MgZnO2 (Pmmn), (010) surface, 6.4 Å film by DFT (PBEsol) => γ_surf 0.88 J m⁻²
Pt2Si (No. 139), (100) surface plane, 7.9 Å slab by DFT (PBE) => mean nearest-neighbour (NN) spacing 2.455 Å, film thickness measured between the outermost atomic centers 6.006 Å, shortest interatomic distance d_min 2.431 Å
ordered Zn0.5Hg0.5S0.5Se0.5 (No. 25), biaxial ε∥ = +3% on (001) ≡ {001}_tet by DFT (PBEsol) => cell parameter a 4.137 Å, b 4.195 Å, c-axis length 5.576 Å
RhSi (No. 14) by DFT (PBEsol) => electronic density of states near the Fermi level (within about 0.2 eV) 0.097 states/eV per atom
ordered In0.5Ga0.5Te0.5Se0.5 (No. 10) by SevenNet-l3i5 (machine-learned potential) => θD from elastic constants 185.9 K
TaCuO3 (No. 63), neutral copper-site vacancy (V_Cu), periodic cell with 30 atoms by DFT (PBE) => avg. 1NN radial relaxation around the defect (+ outward, − inward) 0.141 Å, maximum host-atom displacement 0.686 Å
ordered Rb0.5K0.5Cl (No. 166), (11-20) surface plane, 4.5 Å slab by DFT (PBE) => calculated band-gap energy 4.25 eV
ordered HfTe0.5Se1.5 (No. 156) by DFT (PBE) (remark: doubtful: it includes the strain energy of another functional's geometry) => energy of mixing ΔE_mix (reference states: HfSe2 and HfTe2, both in space group P-3m1) 4.004 meV/atom
SnO2 (No. 137), (100) surface plane, 7.2 Å slab by HSE06 hybrid DFT => EA 6.10 eV; vs experiment: SnO2 (P42/mnm): electron affinity 4.45 eV
ordered Si1.5Ge0.5C (No. 8) by GFN1-xTB (tight binding) (remark: doubtful: it relaxed to a cell whose proportions differ from the given one's by over 8%) => electronic density of states near the Fermi level (within about 0.4 eV) 0.105 states/eV per atom, energy of mixing ΔE_mix (reference states: SiGe and SiC, both in space group Imm2) 115.9 meV/atom
Ag3Ca3AsP2 (No. 143), neutral phosphorus-site vacancy (V_P) (next to 6 Ag and 3 Ca), periodic cell with 27 atoms by DFT (PBEsol) => avg. 1NN radial relaxation around the defect (+ outward, − inward) -0.056 Å, maximum host-atom displacement 0.113 Å
MoTe2 (No. 11) by DFT-LDA => V/N 24.8 Å³/atom; vs experiment: MoTe2 (P63/mmc): volume 24.96 Å³/atom (diffraction)
Co3Fe (No. 221), (111) surface plane, 4.0 Å slab by DFT (PBEsol) => γ_surf 2.53 J m⁻²
AlMg (No. 166), (10-10) surface plane, 7.0 Å slab by DFT (PBEsol) => electronic density of states near the Fermi level (within about 0.2 eV) 0.469 states/eV per atom
Al2InAs2Sb (No. 44), (100) surface plane, 4.2 Å slab by DFT-LDA (remark: doubtful: it includes the strain energy of another functional's geometry) => γ_surf 0.64 J m⁻²
VCr2AlO6 (R3) by r2SCAN meta-GGA (remark: not the ground state) => magnetic moment 0.80 μ_B/atom
HfSiC2 (No. 160), (11-20) surface plane, 8.3 Å slab by DFT (PBE) => E_vac − E_VBM 3.76 eV
CsCl-type PdLi (No. 221) by vdW-DF2 => electronic density of states near the Fermi level (within about 0.4 eV) 0.282 states/eV per atom
ReW, (010)-oriented film, ~9 Å slab cut parallel to {110} of the cubic parent structure, with Ru occupying the outermost Re sites by DFT-LDA => electronic density of states near the Fermi level (within about 0.2 eV) 1.325 states/eV per atom
α-Al by revPBE+D3(BJ) => V/N 15.5 Å³/atom; vs experiment: volume 16.60 Å³/atom (diffraction)
Pb6SSe5 (No. 10), lead-site indium (In_Pb) (site 2 of 4), x_In = 8.33% by DFT (PBE) (remark: doubtful) => net magnetic moment of the simulation cell (spin only) 0.204 μB, maximum spin magnetic moment on a single atom 0.046 μB
NaKSe (No. 216), (110) surface plane, 7.7 Å slab by r2SCAN meta-GGA => EA 1.82 eV
BiAsSb6Se12 (No. 6) by MACE-MPA-0+D3(BJ) (machine-learned potential) => bulk modulus B 36 GPa
TaC (F-43m), (110) surface, 6.8 Å film by r²SCAN+rVV10 => EA 4.11 eV